Formula  Space group  Case  Method  Remark  Result  experiment
B4 C4 Sc1 Y1  P4/m  -  linear response in r2SCAN  -  EPC constant λ 0.50  -
ZrAgSn  P63mc  -  r2SCAN  -  total magnetic moment per atom 0.00 Bohr magnetons per atom  -
K3 Se4 Ta1  I-43m  -  HSE06  -  calculated VBM–CBM gap 2.82 eV  -
P1 S1 Se2 Tl1  P42/mnm  -  r2SCAN+rVV10  without LO-TO splitting  top zone-centre optical mode 520 cm^-1  -
Na1 Pd1 Tl2  P4/mmm  -  PET-MAD, harmonic (on a structure that the potential relaxed and DFT didn't)  -  wavenumber of the lowest-lying q = 0 optical phonon computed with an ML potential (negative for an unstable mode) 47 cm^-1; MLIP highest zone-center phonon frequency without the non-analytical correction 142 cm^-1; lowest cell-doubling zone-boundary phonon frequency (MLIP, imaginary modes shown as negative) 14 cm^-1; most negative phonon frequency (MLIP, 0 if no imaginary modes) 0 cm^-1; highest phonon wavenumber calculated with a machine-learning force field 176 cm^-1; mean phonon frequency ⟨ω⟩ (MLIP) 81 cm^-1  -
KBS3  Cc  -  r2SCAN  -  E_form -0.82 eV per atom  -
MoB (molybdenum monoboride)  I41/amd  -  r2SCAN  -  E_form -0.53 eV per atom  formation enthalpy -103.9 kJ/mol (powder, 298 K)
BiCd2VO6  Cmc21  -  r2SCAN  -  total magnetic moment per atom 0.00 Bohr magnetons per atom  -
LuOBr (lutetium oxide bromide)  P4/nmm  -  r2SCAN+rVV10  -  theoretical density 7.74 g/cm^3; energy above the convex hull of competing phases 13 meV/atom; crystal binding energy relative to isolated atoms 6.15 eV per atom  -
β-LiSn  -  -  r2SCAN, from the optical spectrum  -  free-carrier plasma energy 4.84 eV  -
Hg4 Pd2 Pr1 Tl3  Amm2  -  PBEsol  -  theoretical density 13.15 g/cm^3; electronic DOS g(EF) 0.44 per eV per atom  -
Li2 O13 Si6  Cc  -  r2SCAN+rVV10  -  total magnetic moment per atom 0.00 Bohr magnetons per atom  -
C2 Hf4 In1 S1  P-6m2  -  PBEsol  -  electrical resistivity at 300 K 18.2 μΩ-cm  -
ZrCl3 (zirconium(III) chloride)  R-3c  -  r2SCAN+D4  -  average volume per atom 28.4 Å3/atom  ZrCl3 (C2/m): volume 40.84 Å³/atom (diffraction)
WCoP  Pnma  -  r2SCAN  -  flat-surface solar absorptance 46 %; plasmonic figure of merit −ε′/ε″ at 633 nm 0.00; reflectance R at λ = 633 nm 54 %  -
Nb5 Te4  I4/m  -  r2SCAN, from the optical spectrum  -  free-carrier plasma energy 2.79 eV  -
Cl1 Hg3 O1  P-1  -  r2SCAN+rVV10  -  E_form -0.37 eV per atom  -
Tl3AsO4 (thallous arsenate)  P63  -  r2SCAN  -  total magnetic moment per atom 0.00 Bohr magnetons per atom  -
Ce1 La2 O5  R-3m  spin-paired calculation  r2SCAN  -  average volume per atom 15.3 Å3/atom  -
Bi2Ti4O11  C2/c  -  HSE06  -  calculated VBM–CBM gap 3.60 eV  optical gap 3.24 eV (monoclinic, powder, UV-Vis diffuse reflectance)
Ag3 Au1 Te2  I4132  -  r2SCAN+rVV10 with independent particles and HSE06's gap, at long wavelengths  -  long-wavelength birefringence in the independent-particle approximation 0.000  -
LiAsSe2  Cc  -  r2SCAN, of the electrons alone, at long wavelengths  -  optical birefringence 0.891; RI 3.340  -
ScPdGa  Pnma  -  r2SCAN  -  average volume per atom 17.2 Å3/atom  -
BaB2C4  Ama2  -  r2SCAN  -  E_form -0.30 eV per atom  -